Formula & Space group & Method & Remark & Computed band gap [eV] & experimental value \\
\hline
CrMnS4Zn & Imma & HSE06 hybrid DFT & - & 0.00 & - \\
monoclinic EuO4P & - & HSE06 hybrid DFT & - & 2.89 & - \\
GaSr2 & C2/m & r2SCAN+rVV10 & - & 0.00 & - \\
As4CeNpSr2 & P2/m & HSE06 hybrid DFT & HSE06's gap comes out well under the semilocal one, so its electrons may have settled in another state & 0.00 & - \\
BrCu6LuO8 & Fm-3m & HSE06 hybrid DFT & - & 0.00 & - \\
Ni3Mn2Cr(PO4)6 & P1 & HSE06 hybrid DFT & - & 0.42 & - \\
CrITe2 & C2/m & HSE06 hybrid DFT & - & 0.90 & - \\
C16H8In2O10 & I4122 & HSE06 hybrid DFT & - & 4.41 & - \\
NiPdAuIn & F-43m & HSE06 hybrid DFT & - & 0.00 & - \\
BaCrO5Sr2 & I4/mcm & r2SCAN+U & - & 1.84 & - \\
CF3Y3 & R-3 & HSE06 hybrid DFT & - & 0.00 & - \\
Ag2SO4 & Fd-3m & HSE06 hybrid DFT & - & 2.83 & Ag2SO4 (orthorhombic, Fddd): band gap 3.86 eV (powder, 300 K, UV-vis-NIR diffuse reflectance) \\
B2Nb2Ru5Sc & Cmmm & r2SCAN meta-GGA & - & 0.00 & - \\
CdKPbRb & Ama2 & HSE06 hybrid DFT & - & 0.35 & - \\
Ba2NiTe3O12 & R-3m & HSE06 hybrid DFT & - & 2.85 & - \\
C20H11F2NO2 & P-1 & HSE06 hybrid DFT & - & 2.78 & - \\
Ba4Ir3O12Sc & R-3m & HSE06 hybrid DFT & - & 0.94 & - \\
Al16Zn13 & I-43m & r2SCAN meta-GGA & - & 0.00 & - \\
C14H12CdN8S2 & C2/c & HSE06 hybrid DFT & - & 4.63 & - \\
Fe2RuV & F-43m & r2SCAN meta-GGA & - & 0.00 & - \\
GeLi2S4Si & Pmn21 & HSE06 hybrid DFT & - & 2.46 & - \\
BiPaSe4 & P2/m & HSE06 hybrid DFT & - & 2.02 & - \\
CaMn4Si4Zr & P4/mmm & r2SCAN meta-GGA & - & 0.00 & - \\
ClFr & Fm-3m & HSE06 hybrid DFT & - & 5.51 & - \\
Ni2Pd6Pt & C2/m & r2SCAN meta-GGA & - & 0.00 & - \\
BeCdP4Si2 & I-4 & GW (G0W0@r2SCAN) & - & 2.25 & - \\
CoNi2Se2 & Ibam & HSE06 hybrid DFT & - & 0.00 & - \\
Fe3MgO12Sr4 & Im-3m & HSE06 hybrid DFT & - & 0.00 & - \\
CoNa2O6Te & Cc & HSE06 hybrid DFT & - & 3.22 & - \\
CaSe6Sn4 & P1 & HSE06 hybrid DFT & - & 0.87 & - \\
ilmenite O3SnZn & - & HSE06 hybrid DFT & - & 3.36 & band gap 3.7 eV (powder, optical absorption) \\
witherite (BaCO3) & Pnma & HSE06 hybrid DFT & - & 6.28 & - \\